Within PET-OMat-S (machine-learned potential), AlB6Sb7 (space group R3) is found to have a cell volume per atom of 20 Å^3/atom.
Within PBEsol, manganese(II) hydride (space group I4/mmm) (at 10 GPa) (remark: not the ground state) is found to have a cell volume per atom of 5 Å^3/atom.
BiInSb2Te6 (space group C2) (C2 order with 58% unlike pairs) was studied in PBEsol, where its cell volume per atom equals 31 Å^3/atom.
Nb2VTiS8 (space group P-3m1) was studied in r2SCAN+D3(BJ), where its cell volume per atom equals 19 Å^3/atom.
Within PBEsol, Ga3B3As4Bi2 (space group P3m1) is found to have a cell volume per atom of 21 Å^3/atom.
As measured, Ca2SiO4 (P21/c) at ambient pressure has a volume of 12.37 Å³/atom (diffraction). K2NiF4-type calcium orthosilicate (at 8 GPa) was studied in HSE06, where its cell volume per atom equals 10 Å^3/atom.
MnReIr8 (space group P4/m) (spins parallel) was studied in PBEsol, where its cell volume per atom equals 14 Å^3/atom.
Al6CuAg3 (space group P3m1) was studied in PBEsol, where its cell volume per atom equals 17 Å^3/atom.
Within PBEsol, Sr2PdPt5Al4 (space group Cmmm) is found to have a cell volume per atom of 18 Å^3/atom.
Experiment gives C14H8S2 (P21/c) a volume of 11.53 Å³/atom (293 K, diffraction). C14H8S2 (space group P21/c) was studied in r2SCAN+D3(BJ), where its cell volume per atom equals 11 Å^3/atom.
In experiments on unstrained V (Im-3m), the volume is 13.83 Å³/atom (diffraction). bcc vanadium metal (+2.25% uniaxial strain along [111]) was studied in PBEsol, where its cell volume per atom equals 13 Å^3/atom.
Sc6RuSe2 (space group P-62m) was studied in r²SCAN, where its cell volume per atom equals 20 Å^3/atom.
NiCuAl (space group Imma) was studied in HSE06, where its cell volume per atom equals 12 Å^3/atom.
Al3In2AsP4 (space group R3m) was studied in MACE-MPA-0 (machine-learned potential), where its cell volume per atom equals 23 Å^3/atom.
Within rev-vdW-DF2, SbBPAs (space group R3m) is found to have a cell volume per atom of 19 Å^3/atom.
CdLaAu2Zn2 (space group P-3m1) (+0.75% uniaxial strain along [11-20]) was studied in PBEsol, where its cell volume per atom equals 20 Å^3/atom.
Within PBEsol, Zr2SrBaO6 (space group R3m) is found to have a cell volume per atom of 14 Å^3/atom.
Al4RhLa2Ge2 (space group I4/mmm) was studied in MACE-MPA-0 (machine-learned potential), where its cell volume per atom equals 21 Å^3/atom.
PdZn6Co (space group P4/mmm) (at 5 GPa) was studied in PBEsol, where its cell volume per atom equals 13 Å^3/atom.
Measurements on MgBa2N6C6O6 (R-3) find a volume of 11.37 Å³/atom (153 K, diffraction). Within SevenNet-l3i5 (machine-learned potential), MgBa2N6C6O6 (space group R-3) is found to have a cell volume per atom of 12 Å^3/atom.
Bi2O2Te (space group I4/mmm) (+0.8% biaxial strain in the (100) plane) was studied in PBEsol, where its cell volume per atom equals 20 Å^3/atom.
Within HSE12s, Sn2GaAu2 (space group Cmc21) is found to have a cell volume per atom of 24 Å^3/atom.
Au12Pb3Sb (space group Fmm2) was studied in PBEsol, where its cell volume per atom equals 20 Å^3/atom.
Within PBEsol, Ga4AlAs2Sb3 (space group Imm2) is found to have a cell volume per atom of 26 Å^3/atom.
SrPbGe2O6 (space group Fm-3m) (+1.5% uniaxial strain along [111]) was studied in rVV10, where its cell volume per atom equals 12 Å^3/atom.
BiAu3Na2RbAs (space group R3m) was studied in LDA, where its cell volume per atom equals 24 Å^3/atom.
Within PBEsol, Mo2VC2 (space group R-3m) is found to have a cell volume per atom of 11 Å^3/atom.
Within PBEsol, GaAl2Cr6B6 (space group C2/m) (+2% biaxial strain in the (100) plane) is found to have a cell volume per atom of 10 Å^3/atom.
Sn3SeTe2 (space group P-3m1) (+1% uniaxial strain along [0001]) was studied in AM05, where its cell volume per atom equals 30 Å^3/atom.
Within PET-MAD-S 1.6+D3(BJ) (machine-learned potential), Bi6S2Te7 (space group C2/m) is found to have a cell volume per atom of 33 Å^3/atom.
AgAu5 (space group P-62m) was studied in AM05, where its cell volume per atom equals 17 Å^3/atom.
Pb6STe5 (space group C2/m) was studied in GFN1-xTB (tight binding), where its cell volume per atom equals 29 Å^3/atom.